First-principles data

GGA-PBEsol run on Mn3Si in #225, -0.5% biaxial strain in the (001) plane (remark: doubtful) finished: N(E) within ~0.2 eV of E_F = 0.999 states/eV per atom, mean Fermi velocity ⟨v_F⟩ = 1.793 10⁵ m/s, spin polarization around the Fermi energy = 71.95 %, highest spin magnetic moment among all atomic sites = 2.213 μB, MAE (positive for easy axis) = 0.002 meV/atom, magnetocrystalline anisotropy energy density (positive for an easy axis) = 0.031 MJ/m³; vs experimental value: unstrained Mn3Si (Heusler type, Fm-3m): ordered moment 2 μB (for Mn, Mn I site, approximate)
GGA-PBEsol run on MnNi3 in #139 finished: calculated energy band gap = 0.00 eV; vs experimental value: MnNi3 (ordered fcc, Pm-3m): band gap 0 eV (metallic, no gap)
HSE run on CaIrO3-type MgSiO3, +1.2% uniaxial strain along [100] finished: first-shell Si bond distance (max.) = 1.811 Å, average strain perpendicular to the loading direction = -0.125 %
r²SCAN+D3(BJ) run on CH3SiNO in #62, at 2 GPa finished: frequency of the lowest Γ-point optical mode (negative values denote imaginary frequencies) = 72.02 cm^-1
GGA-PBEsol run on YPd5Al2 in #139, at 5 GPa finished: atomic volume = 15.0 Å3/atom
HSE06+D3 run on SeO2 in #26, +1.5% biaxial strain in the (100) plane finished: atomic volume = 15.3 Å3/atom; vs experimental value: unstrained SeO2 (P42/mbc): volume 14.58 Å³/atom (139 K, diffraction)
HSE run on TaPd in #221 finished: N(E) within ~0.2 eV of E_F = 1.127 states/eV per atom, mean Fermi velocity ⟨v_F⟩ = 4.353 10⁵ m/s, energy per atom referenced to the P4/nmm structure = 472.3 meV/atom
MEAM (force field) run on Pt2Al in #51, +3% biaxial strain in the (001) plane finished: atomic volume = 14.9 Å3/atom
HLE17 run on AlOBr in Pmmn finished: electron effective mass = 0.41 m0
r²SCAN run on Cu2ZnSnS4 in #39 finished: calculated density = 4.548 g/cc, avg. NN distance r_NN = 2.296 Å, lattice parameter along the a axis = 7.683 Å, b-axis lattice constant = 7.746 Å, unit cell dimension c = 10.78 Å, average Zn-site bond length (4 nearest neighbors) = 2.359 Å; vs experimental value: Cu2ZnSnS4 (kesterite, I-4): density 4.6 g/cm³ (X-ray density from cell and atomic weights, approximate)
SCAN+rVV10 run on Pb2TiTaO6 in #123 finished: N(E) within ~0.2 eV of E_F = 0.313 states/eV per atom
PET-OMat-S (machine-learned potential) run on Rh4Ni2In2BC in #139 finished: atomic volume = 13.3 Å3/atom
rVV10 run on Ir2CoPt in P4mm, spins up-up-down-down finished: N(E) within ~0.4 eV of E_F = 1.352 states/eV per atom, highest spin magnetic moment among all atomic sites = 1.448 μB
GGA-PBEsol run on Sr4SSe3 in Cmmm (remark: without LO-TO splitting) finished: top zone-centre optical mode = 194 cm^-1
rMGGAC run on B2SbAs in #115 finished: orientationally averaged effective hole mass (harmonic average) = 0.248 m0
GGA-PBEsol run on NbAu3Zn2 in #123 finished: E_form = -0.21 eV per atom
PBEsol+SOC run on TaCo7 in #225 finished: N(E) within ~0.2 eV of E_F = 1.138 states/eV per atom, highest spin magnetic moment among all atomic sites = 1.860 μB, highest atom-resolved orbital moment m_L in absolute value = 0.088 μB
r²SCAN run on Sc3HfCd4 in #123, on the lattice of Sc3HfZn4 finished: C44 = 103.2 GPa, Poisson's ratio (Voigt–Reuss–Hill average) = 0.354
LDA run on SiSe2 in #72, at 6 GPa finished: calculated minimum vertical band gap = 1.541 eV
r²SCAN+SOC run on Mg5RhZn in #123 finished: N(E) within ~0.2 eV of E_F = 0.403 states/eV per atom
HSE run on La2ScFeO6 in #187 finished: E_form = -2.82 eV per atom
r²SCAN run on BaSrCaFeO6 in #119 finished: lattice parameter along the a axis = 5.755 Å, unit cell dimension c = 8.144 Å, calculated density = 5.133 g/cc, avg. NN distance r_NN = 2.084 Å
PBEsol+DMFT run on Na2PbMnP2O8 in #164 finished: max. long-lived d moment (PM state) = 4.849 μB, maximum equal-time d-shell moment = 4.864 μB
GGA-PBEsol run on YMn2P2 in #139 finished: net magnetic moment μ = 0.29 μB/atom